First-principles data

Task: estimate the GGA-PBE result for ScYGaN3 in P3m1.
Answer: formation energy -1.34 eV/atom

Q: What does GGA-PBE give for cubic N4 Sc3 Ti1 in Pm-3m (ε_biax = +1.5% in the (110) plane, all other strains zero)?
A: The density of states within about 0.2 eV of the Fermi level is 0.176 states/eV per atom, the energy relative to the unstrained cell is 7.748 meV/atom and the mean in-plane stress, positive in tension is 7.592 GPa.

Task: estimate the GGA-PBEsol result for monoclinic Hf1 O8 Ti3 in P2 (under uniaxial strain of +2% in the [001] direction, other dimensions fixed).
Answer: mean distance to the nearest neighbour 1.903 Å, shortest distance from O to its first shell of neighbours 1.867 Å and longest distance from O to its first shell of neighbours 2.154 Å

Q: What does GW (G₀W₀@PBE) give for zinc-blende CdTe in F-43m?
A: The computed smallest direct gap is 1.202 eV.
Experimentally, it has a band gap of 1.4 eV (p-type electrode).

Q: What does SCAN give for monoclinic Ge1 N2 O1 Si1 in Cm (-2.4% biaxial strain parallel to (001))?
A: The volume is 12.4 Å³/atom.

Q: What does GGA-PBE give for orthorhombic O4 Ti1 V1 in Cmmm (uniaxially strained by +4.5% along [001])?
A: The lattice constant a is 6.411 Å, the lattice constant b is 6.454 Å, the lattice constant c is 3.037 Å, the density is 4.303 g/cm³, the mean distance to the nearest neighbour is 1.950 Å and the shortest distance from Ti to its first shell of neighbours is 1.981 Å.

Q: What does GGA-PBEsol give for IrCuGe2 in Pnnm?
A: The formation energy is -0.18 eV/atom.

Q: What does PBE+U give for La2MnFeO6 in P21/c?
A: The volume is 12.6 Å³/atom.

Q: What does GGA-PBE give for hexagonal Be1 In2 P2 S1 in P-6m2?
A: The computed band gap is 0.26 eV.

Task: estimate the LDA+SOC result for orthorhombic Ge2 Hf1 S8 Zr1 in Immm.
Answer: density of states within about 0.4 eV of the Fermi level 0.233 states/eV per atom

Task: estimate the HSEsol result for orthorhombic Ba1 O6 Sr1 Zr2 in Amm2.
Answer: computed band gap 4.74 eV

Task: estimate the GGA-PBE result for cubic Al1 Cu1 in Pm-3m (remark: without LO-TO splitting).
Answer: highest zone-center phonon 242 cm-1

Q: What does GGA-PBE give for FePd in R-3m?
A: The magnetic moment is 1.62 μB/atom.
When FePd (alloy, Fm-3m) is measured, the saturation moment per atom is 1.685 μB (magnetic induction).

Task: estimate the LDA result for cubic Co7 Ru1 in Im-3m.
Answer: magnetic moment 1.51 μB/atom

Task: estimate the r²SCAN result for monoclinic Au2 Co1 Cu1 Sn4 in P2/m.
Answer: lattice constant a 5.303 Å, lattice constant b 4.169 Å, lattice constant c 7.198 Å, density 10.34 g/cm³, mean distance to the nearest neighbour 2.628 Å and β of the conventional cell 90.34 °

Q: What does GGA-PBE give for hexagonal BaZrSe3 in P63/mmc (at 2 GPa) (remark: without LO-TO splitting)?
A: The highest zone-center phonon is 292 cm-1.

Task: estimate the r²SCAN result for tetragonal Ba2 Cu3 O8 Y1 in P4/mmm (pressure: 2 GPa).
Answer: lattice constant a 3.872 Å, lattice constant c 11.36 Å, density 6.654 g/cm³, mean distance to the nearest neighbour 2.098 Å, shortest distance from Y to its first shell of neighbours 2.385 Å and longest distance from Y to its first shell of neighbours 2.385 Å

Q: What does r²SCAN give for tetragonal Al1 N2 Ni6 Tl1 in P4/mmm?
A: The volume is 11.0 Å³/atom.

Task: estimate the GGA-PBEsol result for wolframite-type nickel tungstate (uniaxially strained by -1.5% along [001]).
Answer: magnetic moment 0.33 μB/atom

Q: What does GGA-PBE give for tetragonal Au2 I6 Li1 Sb1 in P4/m (remark: without LO-TO splitting)?
A: The highest zone-center phonon is 329 cm-1.

Task: estimate the r2SCAN+rVV10 result for monoclinic Al5 Co2 Ru3 in P2/m (remark: doubtful: it includes the strain energy of another functional's geometry).
Answer: formation energy -0.64 eV/atom

Q: What does GGA-PBE give for monoclinic Co1 Mn1 O1 S1 in Cm (under uniaxial strain of +2% in the [010] direction, other dimensions fixed)?
A: The mean distance to the nearest neighbour is 2.012 Å, the shortest distance from Mn to its first shell of neighbours is 2.001 Å and the longest distance from Mn to its first shell of neighbours is 2.122 Å.

Task: estimate the vdW-DF-cx result for gamma-MgH2 in Pbcn.
Answer: hole mass (harmonic mean over directions) 1.201 m_e

Q: What does PBEsol+D3 give for trigonal Al4 S1 Se3 in P3m1 (-0.5% biaxial strain parallel to (0001))?
A: The computed band gap is 1.14 eV.

Q: What does GGA-PBEsol give for Bh CoPt in P-6m2?
A: The density of states within about 0.2 eV of the Fermi level is 0.966 states/eV per atom, the mean Fermi velocity is 3.819 10⁵ m/s, the spin polarisation near the Fermi level is -62.85 % and the largest spin moment on one atom is 1.933 μB.
In the lab, CoPt (CuAuI type, P4/mmm) shows an ordered moment of 1.6 μB (for Co, ordered).

Q: What does rev-vdW-DF2 give for trigonal Pb1 S1 Se1 Sn1 in P3m1?
A: The electron effective mass is 0.36 m_e.

Task: estimate the WC result for C15 ScAl2.
Answer: density of states within about 0.2 eV of the Fermi level 0.614 states/eV per atom

Q: What does GGA-PBE give for rhombohedral yttrium scandate (YScO3) in R-3c?
A: The volume is 12.8 Å³/atom.

Q: What does GGA-PBEsol give for RuIrCo in P3m1 (-2.25% biaxial strain in the (0001) plane)?
A: The density of states within about 0.4 eV of the Fermi level is 1.162 states/eV per atom, the largest spin moment on one atom is 1.224 μB, the energy relative to the unstrained cell is 33.27 meV/atom and the mean in-plane stress, positive in tension is -19.46 GPa.

Q: What does GGA-PBEsol give for hexagonal aluminum diboride (AlB2) in P6/mmm (-4.5% biaxial strain parallel to (0001))?
A: The lowest optical phonon at the zone centre (negative if imaginary) is 345.8 cm⁻¹.

Task: estimate the PET-MAD-S 1.6 (machine-learned potential) result for monoclinic Ba1 Hg2 Se7 Si2 in Pc (+1% biaxial strain parallel to (001)).
Answer: volume 31.0 Å³/atom

Task: estimate the PET-MAD-S 1.6 (machine-learned potential) result for PbSi4C5 in R3m.
Answer: volume 11.9 Å³/atom